Simulation summary

MoTi2CuO6 (R3); r2SCAN+U; average volume per atom: 11.0 Å³/atom
Cm6NiSi2 (P-62m); r2SCAN; average volume per atom: 25.1 Å³/atom
Al2FeGe (P63/mmc); r2SCAN; average volume per atom: 13.9 Å³/atom
beta-magnesium silicide; r2SCAN; average volume per atom: 21.2 Å³/atom [expt.: volume = 21.34 Å³/atom (diffraction)]
TiSrC (P21/m); r2SCAN; average volume per atom: 25.3 Å³/atom
Bi2Sb4Te3 (P-3m1); r2SCAN+rVV10; average volume per atom: 33.1 Å³/atom
Bi6BaRb (Fm-3m); r2SCAN+rVV10; average volume per atom: 33.0 Å³/atom
Ba2NiSeO6 (P63mc); r2SCAN+U; average volume per atom: 13.2 Å³/atom
Cu2Ti4Ba (Cmmm); r2SCAN; average volume per atom: 22.1 Å³/atom
SrGe2VO6 (C2/c); HSEsol; average volume per atom: 12.4 Å³/atom
AlInSr2O5 (P21/c); r2SCAN; average volume per atom: 14.2 Å³/atom
VCuF4 (P21212); r2SCAN+U; average volume per atom: 11.9 Å³/atom
MnLiN (Pmn21); LDA; average volume per atom: 9.1 Å³/atom
IrFeNa2O6 (P21/c); r2SCAN+U; average volume per atom: 10.8 Å³/atom
PtCu2P2 (P-3m1); r2SCAN+rVV10; average volume per atom: 14.2 Å³/atom
InCoCeCl6 (Pc); r2SCAN+U; average volume per atom: 28.5 Å³/atom